Benchmark for Cs2Ga2O(BO3)2 (P21/c)

Volume: calculated: r2SCAN meta-GGA 16.3 Å³/atom | lab: 16.25 Å³/atom (295 K, diffraction)